Simulation summary

According to LAK, the (111) surface of antifluorite Na2S [Fm-3m] (3.8 Å film) (remark: doubtful: it includes the strain energy of another functional's geometry) has an E_surf of 0.34 J m⁻².
According to PBE+D3, Zn2GaAl2InO8 [C2/m] has a computed band gap of 2.36 eV.
According to r²SCAN, Ta_Zr in HfZr2N3 [P-3m1] (on 1 of 8 sublattice sites) has an energy of substitution of 2.01 eV.
According to GGA-PBEsol, O substituting for N in w-BN [P63mc] (1 in 18) (remark: doubtful: it includes the strain energy of another functional's geometry) has an energy of substitution of 3.33 eV.
According to PBEsol+D3(BJ), the (001) surface of Cu2Sb [P4/nmm] (18.4 Å film) has a work function of 4.49 eV.
At the GGA-PBE level, Ti_Mo in Cr2WMoN4 [P3m1] (on 1 of 4 sublattice sites) shows an energy of substitution of -2.47 eV.
According to r²SCAN, Ca_Sr in tetragonal strontium disilicide (on 1 of 10 sublattice sites) has a cell parameter a of 4.434 Å, a unit cell dimension c of 13.77 Å, a ⟨d_NN⟩ (dopant site, 12-fold coordination) of 3.257 Å and a change in cell volume per atom of -0.997 %.
According to vdW-DF-cx, hafnium titanate (HfTiO4) [Pc] has a computed direct band gap of 2.509 eV.
At the GGA-PBE level, the (010) surface of Sb2STe2 [C2/m] (8.3 Å film) (remark: doubtful: the cells may differ in a second way, such as a distortion that only some of them made, so their differences needn't come from the stated change) shows a conduction band minimum below the vacuum level of 3.95 eV.
At the GGA-PBE level, IrRh2Al3 [P-3m1] shows a formation energy from the elements of -1.04 eV atom⁻¹.
At the PW91 level, a freestanding sheet of tungsten disulphide (WS2) [Pmn21] (2 layers thick) shows a computed band gap of 0.00 eV. As measured, WS2 (P63/mmc) has an optical gap of 1.98 eV (nanostructure, 1 layer, room-temperature photoluminescence).
At the r²SCAN level, the (010) surface of W3MoSi8 [Cmmm] (11.8 Å film) shows an E_surf of 2.63 J m⁻².